Simulation summary

DFT-r2SCAN gives CsZn4BiAs2 (P4/mmm) (at 2 GPa) a V/N of 24.1 Å3/atom.
DFT-r2SCAN predicts that GaAl2As3 (C222) has a longitudinal sound velocity vl (polycrystalline) of 5.673 km/s, an aggregate shear-wave velocity VS of 3.289 km/s and an elastic-constant Debye temperature TD of 383.0 K.
DFT (LDA) gives Al3NAs2 (I-4m2) a V/N of 17.3 Å3/atom.
PET-OMat-S (machine-learned potential) gives HfRuSn (F-43m) an incompressibility of 126 GPa.
DFT-PBEsol gives CaMgTe2 (R-3m) a V/N of 28.4 Å3/atom.
rVV10 predicts that CoRh3S8 (R-3m) has a lowest optical-branch frequency at the BZ center (negative for an imaginary mode) of -109.5 1/cm.
HSE12s predicts that ScTiN (P-6m2) has a calculated bandgap energy of 0.00 eV.
DFT-r2SCAN predicts that SrAgSCl (P4/nmm) has a static dielectric constant ε0 of 30.5.
DFT-PBEsol gives Rb2Li4PSb (Pmm2) (on the lattice of Cs2Li4PSb) a calculated smallest direct gap of 0.369 eV.
Hartree-Fock predicts that TeO2 (Fdd2) (under 5 GPa pressure) has a calculated bandgap energy of 11.69 eV. In experiments on TeO2 (P43212) at ambient pressure, the band gap is 3.69 eV (powder, 295 K, diffuse reflectance).
DFT-r2SCAN gives RbHI2 (I4/mcm) a V/N of 38.2 Å3/atom.
DFT-PBEsol predicts that TaNO (C2/m) (remark: without LO-TO splitting) has a highest-frequency Γ mode without LO–TO splitting of 949 1/cm. When TaNO (P21/c) is measured, the highest zone-centre phonon is 835 cm⁻¹ (powder, Raman at ambient conditions).
DSH gives RbInS2 (I-4m2) (lattice fixed to that of KInS2) a calculated bandgap energy of 3.63 eV.
DFT-PBEsol predicts that Mo3RuCN (C2) has a calculated bandgap energy of 0.00 eV.
DFT-HSE06 predicts that YAuAgMg (F-43m) has an electronic density of states near the Fermi level (within about 0.2 eV) of 0.548 states/eV per atom and an average Fermi velocity of 6.909 10⁵ m/s.
DFT-HSE06 gives KLi2PO3S (Cm) a calculated bandgap energy of 6.09 eV.
DFT-PBEsol predicts that MgSc3Ir2 (P4/mmm) has a V/N of 19.0 Å3/atom.
DFT-HSE06 predicts that WTi2ZrC4 (R3m) (remark: doubtful: it includes the strain energy of another functional's geometry) has a ΔHf of -0.74 eV/atom.
DFT-r2SCAN predicts that B3AlP2Sb2 (P3m1) (remark: without LO-TO splitting) has a highest-frequency Γ mode without LO–TO splitting of 691 1/cm.
DFT-HSE06 gives In2ZnSnN4 (Pm) a calculated smallest direct gap of 0.590 eV.
DFT-PBEsol gives Ti4IrAu (P4/mmm) a lowest optical-branch frequency at the BZ center (negative for an imaginary mode) of 69.64 1/cm.
rVV10 gives HfS3 (P21/m) (uniaxial strain ε = +1.5% along [010]) a ΔE vs. the undeformed cell of 2.017 meV/atom and a σ (uniaxial, tension positive) of 2.033 GPa.
DFT-r2SCAN predicts that In7AlN8 (P3m1) (remark: without LO-TO splitting) has a highest-frequency Γ mode without LO–TO splitting of 761 1/cm.
r2SCAN+D3(BJ) gives KLi2F3 (I4/mmm) a V/N of 11.1 Å3/atom.
SOGGA gives CuAgZnSiTe4 (I-4) a V/N of 27.1 Å3/atom.
r2SCAN+D4 predicts that K2Zn2STe2 (C2/m) has a harmonic mean of the directional hole effective masses of 0.509 mₑ.
HSEsol predicts that BaSrCdAs2 (Cmc21) (-3% biaxial strain in the (001) plane) has a V/N of 28.7 Å3/atom.
BEEF-vdW gives AuIn2AsTe2 (I-4m2) an elastic stiffness coefficient c44 of 19.66 GPa, a Hill-averaged Poisson ratio of 0.337, a longitudinal sound velocity vl (polycrystalline) of 3.080 km/s, an aggregate shear-wave velocity VS of 1.526 km/s and an elastic-constant Debye temperature TD of 157.9 K.
DFT-PBEsol predicts that MgZn5S6 (Pmm2) has a calculated smallest direct gap of 2.212 eV.
DFT-PBEsol gives Sr3Ti2ZrO9 (P-3m1) a ΔHf of -3.28 eV/atom.
DFT-PBEsol predicts that Ta3Zr3CN2 (P3m1) has a calculated bandgap energy of 0.00 eV.
MS-PBEl gives Mg2SiSe4 (I-42m) a V/N of 28.0 Å3/atom.